First-principles data

[DFT-LDA] ordered TiSnS₃.₅Se₀.₅, nanosheet: DOS near EF (about ±0.2 eV) = 0.165 states/eV per atom
[HSE06@PBE] HfO₂ (#137): calculated Eg^dir = 6.549 eV [observed: HfO2 (monoclinic, P21/c): smallest direct gap 5.61 eV (powder, 300 K, diffuse reflectance)]
[GFN1-xTB (tight binding)] Ge5Si11 (Pm), +0.5% biaxial strain in the (001) plane (remark: doubtful): electron effective mass m* = 0.47 mₑ
[GFN1-xTB (tight binding)] ordered W₀.₅Mo₀.₅Se₂, nanosheet: calculated VBM–CBM gap = 1.64 eV
[DFT-LDA] In2NiAg2Cu7 (Pmm2), on the lattice of Pt2NiAg2Cu7: DOS near EF (about ±0.4 eV) = 0.349 states/eV per atom
[r2SCAN+rVV10] ordered Sc₀.₅Ga₀.₅N (#166): E_form = -1.26 eV/atom
[MEAM (force field)] NiCu₄ (#166), -1.2% uniaxial strain along [0001]: average volume per atom = 11.5 Å3/atom
[GLLB-SC] α-GaN, at 6 GPa: calculated Eg^dir = 3.204 eV [observed: GaN (P63mc) at ambient pressure: band gap 3.5 eV (bulk)]
[r2SCAN meta-GGA] AgO (P42/mmc), -1.6% biaxial strain in the (001) plane: calculated VBM–CBM gap = 0.00 eV [observed: unstrained AgO (P21/c): band gap 1.1 eV (upper end of a quoted experimental range)]
[PET-MAD-S 1.6 (machine-learned potential)] SrZrPt₄ (#216), +0.75% biaxial strain in the (110) plane: E_strain = -1.087 meV/atom, half-trace of the in-plane stress tensor (compression negative) = -0.158 GPa
[HSE06@PBE] MoSe₂, nanosheet, -1.2% uniaxial strain in its plane, at right angles to a shortest lattice vector: electron affinity (EA) = 3.42 eV
[r2SCAN meta-GGA] Li₂GeMoO₆ (#148), at 6 GPa (remark: doubtful): electron effective mass m* = 1.60 mₑ
[PBEsol+D3(BJ)] Li₂S (#136): calculated VBM–CBM gap = 2.59 eV
[GGA-PBEsol] Si₃Ge₂Sn (#44): average volume per atom = 23.2 Å3/atom
[GGA-PBEsol] NbMoAl₄ (#22), at 15 GPa: calculated VBM–CBM gap = 0.00 eV
[GGA-PBE] SiC (#194), +1% uniaxial strain along [11-20]: lattice constant c = 4.753 Å, ρ = 3.891 g/cm^3, mean nearest-neighbor separation = 2.036 Å, minimum first-shell distance around C = 2.036 Å, distance from carbon to the furthest atom in its first coordination sphere = 2.050 Å, average Poisson strain = -0.116 % [observed: unstrained SiC (6H, P63mc): density 3.211 g/cm³ (293 K)]